| Compound | Space group | Case | observed | Method | Remark | Calculated energy gap [eV] |
|---|---|---|---|---|---|---|
| mercury zinc gallium sulfide (HgZnGa4S8) | C2 | at 3 GPa | - | revPBE | - | 1.88 |
| Al4B3P7 | Cm | - | - | PBEsol+D3(BJ) | - | 0.73 |
| Y2BeP2S | P-6m2 | - | - | PBE0@PBE | - | 2.50 |
| Al5NP2As2 | R3m | on the lattice of Ga5NP2As2 | - | DFT (PBE) | doubtful: the gap is so narrow that the bands may be crossed or inverted | 0.04 |
| Ni-Ga-Al compound Ni2GaAl | Fm-3m | - | - | PBEsol+SOC | - | 0.00 |
| L12 PtCu3 | - | - | band gap 0 eV (ordered L1_2, metallic, no gap) | rev-vdW-DF2 | - | 0.00 |
| HfSiO4 | I-4m2 | - | HfSiO4 (amorphous): band gap 6.0 eV | GLLB-SC | - | 6.85 |
| In2Ga2SSe3 | P3m1 | - | - | GW (G₀W₀@PBEsol) | - | 1.08 |
| strontium titanium niobium oxide (Sr2TiNbO6) | I4/m | +1.5% biaxial strain in the (001) plane | - | DFT (PBEsol) | - | 0.00 |
| In2Ni3S2 shandite | - | - | - | WC | - | 0.00 |
| Al3GaN4 | P3m1 | at 1.5 GPa | Al3GaN4 (alloy, P63mc): band gap 5.2 eV (film, doped, 295 K, photoluminescence) | DFT (LDA) | - | 3.21 |
| lead aluminum hafnium oxide (PbAl2HfO6) | P4/mmm | - | - | LAK | - | 2.70 |